First-principles data

[HISS] HfTaSeTe3 (space group Pm, No. 6), (001) in-plane biaxial strain of +2%, no out-of-plane cell relaxation: calculated band-gap energy = 0.00 eV
[PBEsol] MgPbZn2Se4 (space group I-42m): enthalpy of formation = -0.64 eV/atom
[WC] Fe2Co3Pt (space group P-3m1, No. 164), +2.4% [0001] uniaxial strain: magnetic moment per atom = 1.74 μB per atom
[r2SCAN] cubic PbTiO3 (space group Pm-3m): energy at which optical absorption first reaches 10 per micrometre = 3.056 eV, reflectance (589 nm) = 24.83 %, real refractive index (589 nm) = 2.986, optical constant k at λ = 589 nm = 0.002, real refractive index (193 nm) = 2.301, optical constant k at λ = 193 nm = 1.623; vs lab value: PbTiO3 (tetragonal, P4mm): refractive index 2.75 (at 589 nm)
[LDA] Ag3Cd2SbO6 (space group C2/m, No. 12), lattice fixed to that of Ag3Cd2BiO6: calculated band-gap energy = 0.00 eV
[r2SCAN] C40 NbSi2, (10-10) in-plane biaxial strain of +3%, no out-of-plane cell relaxation: density of states N(E) averaged over approximately EF ± 0.2 eV = 0.384 states/eV per atom, energy relative to the unstrained structure = 37.32 meV/atom, mean in-plane stress σ∥ (positive = tensile) = 12.90 GPa
[PBEsol+SOC] C6H18Cr2N12 (space group R-3), at 4 GPa: highest spin moment of any atom = 2.890 Bohr magnetons, maximum magnitude of the site-projected orbital moment = 0.023 Bohr magnetons
[PBEsol] Sr2FeCuP2 (space group P-6m2, No. 187) (remark: not the ground state): c13 = 43.49 GPa, c33 = 108.1 GPa, c44 = 36.86 GPa, highest spin moment of any atom = 1.911 Bohr magnetons, Poisson's ratio from the Hill-averaged bulk and shear moduli = 0.263, speed of sound (longitudinal, polycrystalline) = 5.005 km s⁻¹
[PBEsol] CsAlSe3 (space group Cc, No. 9) (remark: doubtful): me* = 1.20 m0
[PBEsol] Sr2UCu2S5 (space group C2/m, No. 12): highest spin moment of any atom = 1.948 Bohr magnetons
[WC] UCo4Sn (space group F-43m, No. 216): density of states N(E) averaged over approximately EF ± 0.2 eV = 1.251 states/eV per atom
[PBEsol] hexagonal LiO, +1.5% [1-100] uniaxial strain: 50th-percentile optical transition energy = 9.251 eV, energy relative to the unstrained structure = 0.636 meV/atom, σ (uniaxial, tension positive) = 2.216 GPa
[HISS] Sr9Cd4Bi9 (space group Pbam), +2% biaxial strain in the (010) plane: density of states N(E) averaged over approximately EF ± 0.4 eV = 0.246 states/eV per atom, energy relative to the unstrained structure = 5.278 meV/atom, mean in-plane stress σ∥ (positive = tensile) = 1.161 GPa
[PBEsol] GeSiCSn (space group I2_12_12_1, No. 24), under uniaxial strain of +2% in the [010] direction, other dimensions fixed: me* = 0.34 m0
[r2SCAN] RuSi2 (space group Immm, No. 71): density of states N(E) averaged over approximately EF ± 0.4 eV = 0.199 states/eV per atom
[SevenNet-0+D3(BJ) (machine-learned potential)] W2MoS2Se2Te2 (space group P3m1, No. 156), (0001) in-plane biaxial strain of +3%, no out-of-plane cell relaxation: energy relative to the unstrained structure = 25.22 meV/atom, mean in-plane stress σ∥ (positive = tensile) = 6.071 GPa
[PBEsol] FrCs2Ag3Sb2 (space group R-3m, No. 166): me* = 0.38 m0
[r2SCAN] CoNi2InSb (space group P-6m2, No. 187), -0.75% [1-100] uniaxial strain: density of states N(E) averaged over approximately EF ± 0.2 eV = 0.857 states/eV per atom, energy relative to the unstrained structure = 0.366 meV/atom, σ (uniaxial, tension positive) = -1.045 GPa
[SevenNet-0 (machine-learned potential)] Mg2Ge2P3As (space group Pm, No. 6): enthalpy of formation = -0.27 eV/atom
[PBEsol] CrZn3 (space group I4/mmm, No. 139): isotropic aggregate VS = 2.821 km s⁻¹, Debye temperature ΘD from the average sound velocity = 392.6 K
[PBEsol] Sn7S2Se2Te3 (space group R-3m, No. 166), biaxially strained by +2.4% in the (0001) plane: energy relative to the unstrained structure = 7.145 meV/atom, mean in-plane stress σ∥ (positive = tensile) = 1.734 GPa
[mBEEF] ScMnC2 (space group P4/nmm): magnetic moment per atom = 0.52 μB per atom
[rVV10] C10H10F6ClN2P (space group C2/m, No. 12) (remark: without LO-TO splitting): highest Γ-point phonon frequency = 3166 cm-1
[r2SCAN] Ru (space group Im-3m): V/N = 14.0 Å^3/atom; vs lab value: Ru (P63/mmc): volume 13.55 Å³/atom (diffraction)